Simulation summary

We ran PBEsol on Co5CuSn2 (Pmm2, No. 25) and found that its DOS near EF (about ±0.2 eV) is 1.450 states/eV per atom, its electron spin polarization in an energy window around EF is -65.55 % and its max. atomic spin moment ms is 1.199 Bohr magnetons. When barium monosilicide (BaSi) (Cmcm, No. 63) is calculated with r2SCAN, the calculated band gap is 0.00 eV. We ran PBEsol on LaSiGeTaO8 (I-4m2, No. 119) (-0.75% biaxial strain in the (100) plane) and found that its average volume per atom is 12.2 Å3/atom. When Na4IrO4 (I4/m, No. 87) is calculated with PBEsol, the average volume per atom is 13.1 Å3/atom. When Ge2SnTiO6 (R3m, No. 160) is calculated with PBE, the compression modulus is 111 GPa. When Ba2TiRuO6 (P4/mmm, No. 123) is calculated with PBEsol, the lowest ω_opt(Γ) (< 0 if imaginary) is 75.42 cm⁻¹. We ran LDA on VMoSe3Te (P3m1, No. 156) and found that its net magnetization is 0.10 μB/atom. We ran MACE-MPA-0 (machine-learned potential) on HfMoN2 (P4/nmm) and found that its formation energy is -1.05 eV/atom. When La2PbZrO6 (R-3, No. 148) is calculated with PBE+U, the elastic Debye temperature θD is 330.4 K. We ran r2SCAN on ordered Ga0.4Al0.6As (C2, No. 5) and found that its calculated band gap is 1.80 eV. We ran r2SCAN+rVV10 on SrAlSiH (P3m1, No. 156) and found that its calculated direct band gap is 1.495 eV. We ran PBEsol on pyrite-type platinum diphosphide (remark: without LO-TO splitting) and found that its highest Γ-point phonon frequency is 496 cm⁻¹. When Pb2GaNbO6 (P4/mmm, No. 123) is calculated with MACE-MPA-0 (machine-learned potential), the average volume per atom is 13.2 Å3/atom. When ordered WS0.75SeTe0.25 (Cm, No. 8) (+0.8% uniaxial strain along [010]) is calculated with GFN1-xTB (tight binding) (remark: doubtful: it relaxed to a cell whose proportions differ from the given one's by over 8%), the average volume per atom is 18.3 Å3/atom. We ran LDA on platinum dialuminide (PtAl2) (I4/mcm, No. 140) and found that its DOS near EF (about ±0.2 eV) is 0.404 states/eV per atom. We ran rSCAN on InNbO4 (I-4m2) (at 15 GPa) (remark: doubtful: it includes the strain energy of another functional's geometry) and found that its enthalpy relative to the Cmmm phase is 168.0 meV atom⁻¹. We ran r2SCAN on SnAs2Se4 (I-4m2, No. 119) and found that its unit-cell edge length a is 5.567 Å, its cell length c is 11.03 Å, its density is 5.681 g cm⁻³ and its mean nearest-neighbour distance is 2.687 Å. When AsI3 (R-3) (+2% uniaxial strain along [1-100]) is calculated with r2SCAN+D3(BJ) (remark: doubtful), the direction-averaged hole mass mh (harmonic mean) is 1.551 mₑ. We ran PBEsol on tetragonal barium metatitanate (P4mm, No. 99) and found that its average volume per atom is 12.8 Å3/atom. In the lab, it shows a volume of 12.86 Å³/atom (diffraction). When Hf2ZrGeO8 (P2/m, No. 10) is calculated with MACE-MPA-0 (machine-learned potential), the average volume per atom is 12.1 Å3/atom. We ran PET-OMAD-S (machine-learned potential) on ordered GeS0.5Se0.5 (P4/mmm, No. 123) and found that its formation energy is -0.25 eV/atom. We ran PBE on CsGaSeTe (Pmm2) and found that its average volume per atom is 39.7 Å3/atom. When TiMoS3Se (P3m1) (-1% uniaxial strain along [11-20]) is calculated with LDA, the DOS near EF (about ±0.2 eV) is 0.225 states/eV per atom, the strain energy per atom is 0.804 meV atom⁻¹ and the uniaxial stress (tension positive) is -1.332 GPa. We ran PET-OMAD-S (machine-learned potential) on Mg3Cd4S2Se5 (R3m) and found that its lowest ω_opt(Γ) (< 0 if imaginary) is 20.04 cm⁻¹. When a 2D slab of MoSeTe (-2.4% biaxial strain in its plane) is calculated with PBEsol, the mean nearest-neighbour distance is 2.572 Å, the vertical height h between the lowest and highest atoms is 3.538 Å, the d_min(Se–first shell) is 2.514 Å and the first-shell Se bond distance (max.) is 2.514 Å. We ran PET-MAD-S 1.6 (machine-learned potential) on AgAu3Cu2Sn2 (Pm, No. 6) (+3% biaxial strain in the (001) plane) and found that its average volume per atom is 18.1 Å3/atom. When mercury(II) telluride (HgTe) (F-43m, No. 216) (+1.6% uniaxial strain along [110]) is calculated with LDA, the average volume per atom is 33.3 Å3/atom. Experiment gives unstrained HgTe (F-43m) a volume of 33.70 Å³/atom (diffraction). When Hg4Zn4S7Se (P3m1) (-1.5% uniaxial strain along [0001]) is calculated with HSE06, the calculated direct band gap is 1.116 eV. We ran PBEsol on TiNiAl2 (Pmc2_1, No. 26) (+3% biaxial strain in the (100) plane) and found that its unit-cell edge length a is 4.222 Å, its cell length b is 5.608 Å, its cell length c is 4.935 Å, its density is 4.563 g cm⁻³, its mean nearest-neighbour distance is 2.626 Å and its d_min(Al–first shell) is 2.608 Å. When LiGaSSe (P3m1, No. 156) is calculated with r2SCAN+rVV10, the DOS near EF (about ±0.2 eV) is 0.172 states/eV per atom. We ran revTPSS on B2 W0.5Mo0.5 (Pm-3m, No. 221) and found that its average volume per atom is 15.7 Å3/atom. We ran GW (G0W0 from PBE) on TeO3 (R-3c) and found that its calculated direct band gap is 2.466 eV.